Simulation summary

Within r2SCAN+rVV10, CuGaTe2 [Pna21] is found to have a volume of 26.9 Å³/atom.

LiInS2 [Cmmm] was studied in r2SCAN meta-GGA, where its binding energy of the lowest exciton with the ions' screening equals 0.0858 eV, its radius of the lowest exciton with the ions' screening equals 12.5 Å, its phonon energy under which nine tenths of the ions' screening lies equals 54 meV, its share by which the ions weaken the lowest exciton's binding equals 43 % and its ratio of the direct exciton's binding energy to the energy of the highest polar phonons equals 1.60.

Ir8NiRh [P4/m] was studied in r2SCAN meta-GGA, where its volume equals 13.8 Å³/atom.

Within crystal optics for second-harmonic generation (r2SCAN's bands, shifted to HSE06's gap), SrTeO3 [P1] (wavelength: 1064) is found to have a walk-off of the best phase-matched direction at 1064 nm of 1.0 degrees, a birefringence at 1064 nm of 0.060 and a shortest phase-matched harmonic of 428 nm.

Within HSE06 hybrid DFT, AgBrCl [I4/mmm] is found to have a calculated band gap of 1.93 eV.

Within r2SCAN meta-GGA, Be2MgP2 [P-3m1] (remark: without LO-TO splitting) is found to have a top optical phonon of 529 cm-1.

Within DFT (PBEsol), LiCdGa [Pnma] (wavelength: 350, thickness: 10) is found to have a yellowness b* of -3, a chroma C* of 3, a share of sunlight that a flat surface absorbs of 26 %, a transmittance of daylight through a film 10 nm thick of 11 %, a width of the hyperbolic range of photon energy of 0.00 eV and a contrast of the reflectance between polarisations at 350 nm of 5 points.

Ag2ZnF4 [I4/mmm] was studied in r2SCAN meta-GGA, where its electronic permittivity equals 2.99, its lowest optical vibration equals 24 cm⁻¹ and its highest vibration at Γ, with the longitudinal shift equals 515 cm⁻¹.

Within r2SCAN+rVV10, Br2Hg [P-3m1] is found to have a hole mass in the heaviest direction of 2.23 mₑ, a holes' distance to the next band at their edge of 0.00 eV, an electrons' least distance to the next band, among the states near their edge of 3.53 eV, a holes' least distance to the next band, among the states near their edge of 0.00 eV and a mean electron mass within the layers of 0.27 mₑ.

Mo3Ti4Zn [Im-3m] was studied in linear response in PBEsol, where its electron-phonon coupling λ equals 1.02.

In experiments on O5Ta2 (Amm2), the band gap is 4.0 eV (powder, diffuse reflectance). O5Ta2 [C2/m] was studied in HSE06 hybrid DFT, where its calculated least direct gap equals 4.63 eV.

BBiO3 [R3m] was studied in r2SCAN, at 0 K, by one route, where its spontaneous polarisation equals 18.6 μC/cm².

Mg2O6ScTa [R3] was studied in HSE06 hybrid DFT, where its calculated least direct gap equals 6.31 eV.

Within r2SCAN meta-GGA, H4InNaO4 [P1] is found to have an electronic permittivity of 2.67, a lowest optical vibration at Γ of 101 cm⁻¹ and a highest vibration at Γ, with the longitudinal shift of 3735 cm⁻¹.

Within a calculation of effective masses (r2SCAN on HSE06+D3's structure, without spin-orbit coupling), hexagonal In2S4Zn [P63mc] is found to have a mean hole mass of 0.82 mₑ, a density-of-states mass of the electrons of 0.18 mₑ, an electron mass in the lightest direction of 0.18 mₑ, an electron mass in the heaviest direction of 0.20 mₑ, an electrons' distance to the next band at their edge of 0.58 eV and a density-of-states mass of the holes of 2.43 mₑ.

Within DFT (PBE), AsAuGe [P213] is found to have a density of 9.40 g/cm³, an energy above competing phases of 62 meV/atom, a cohesive energy of 3.28 eV/atom and a states at Fermi level of 0.27 per eV per atom.

Ag4As2K [R-3m] was studied in r2SCAN+rVV10, where its net moment equals 0.00 μB/atom.

In the lab, Sb2O3 (Pccn) shows a formation enthalpy of -692.45 kJ/mol, or -1.4353 eV/atom (valentinite (orthorhombic), 298 K). Within r2SCAN meta-GGA, Sb2O3 [Pccn] is found to have an energy of formation of -1.40 eV/atom.

Measurements on ILi (Fm-3m) find a static permittivity of 16.85. Within r2SCAN+rVV10, zinc blende ILi is found to have a static permittivity of 4.7.

Within r2SCAN meta-GGA, CsH5HfO5 [P-1] is found to have a volume of 12.0 Å³/atom.

Within r2SCAN+D4, Mo3S8Se2W2 [P3m1] is found to have a net moment of 0.00 μB/atom.

O4PbSi [I41/amd] was studied in r2SCAN meta-GGA, where its electronic permittivity by r2SCAN equals 4.69.

BaInPd2Sn [P4/nmm] was studied in r2SCAN meta-GGA, where its share of sunlight that a flat surface absorbs equals 35 %, its plasmonic quality −ε1/ε2 at 532 nm equals 1.06, its reflectance at 532 nm equals 63 % and its transmittance of daylight through a film 10 nm thick equals 45 %.

Within r2SCAN meta-GGA, F6HgTaTl [F-43m] is found to have a density of 5.36 g/cm³, an energy above competing phases of 57 meV/atom and a cohesive energy of 4.55 eV/atom.